{"compound": "Heusler ScPd2Sn", "space_group": "Fm-3m", "system": "+1% uniaxial strain along [001]", "method": "rev-vdW-DF2", "mean density of states in a window of roughly ±0.2 eV centred on EF [states/eV per atom]": 0.511, "average vF [10⁵ m/s]": 4.866, "ΔE vs. the undeformed cell [meV atom⁻¹]": 0.184, "uniaxial tensile stress (negative in compression) [GPa]": 0.316}
{"compound": "HfNiSi2", "space_group": "No. 129", "method": "r2SCAN+SOC", "mean density of states in a window of roughly ±0.2 eV centred on EF [states/eV per atom]": 0.555}
{"compound": "CTiY", "space_group": "No. 129", "method": "r²SCAN", "volume per atom [Å³/atom]": 17.7}
{"compound": "CNTaZr2", "space_group": "No. 5", "system": "using the Zr2VCN cell parameters", "method": "r²SCAN", "mean density of states in a window of roughly ±0.2 eV centred on EF [states/eV per atom]": 0.313}
{"compound": "AlInSe6Zn3", "space_group": "No. 146", "method": "PBEsol+D3(BJ)", "effective mass of electrons [m_e]": 0.13}
{"compound": "Cd3Mg2Se4Te2Zn", "space_group": "No. 8", "method": "r²SCAN", "formation enthalpy [eV atom⁻¹]": -0.86}
{"compound": "Ni2O4Pd", "space_group": "No. 65", "method": "HISS", "volume per atom [Å³/atom]": 10.5}
{"compound": "tricopper phosphide", "space_group": "No. 221", "method": "rev-vdW-DF2", "volume per atom [Å³/atom]": 21.3, "measured": "Cu3P (P63cm): volume 12.48 Å³/atom (diffraction)"}
{"compound": "MnRh2Sn", "space_group": "I4/mmm", "method": "LDA", "magnetic moment [Bohr magnetons per atom]": 0.00, "measured": "MnRh2Sn (Heusler, Fm-3m): saturation moment per atom 0.775 μB (5 K)"}
{"compound": "C2CuN2Se2", "space_group": "No. 2", "method": "HSE06+D3(BJ)", "magnetic moment [Bohr magnetons per atom]": 0.14}
{"compound": "AlAsInP", "space_group": "No. 115", "method": "PBEsol", "volume per atom [Å³/atom]": 24.1}
{"compound": "Sc2Ge2Te7", "space_group": "C2/m", "method": "HSE06", "computed bandgap energy [eV]": 0.00}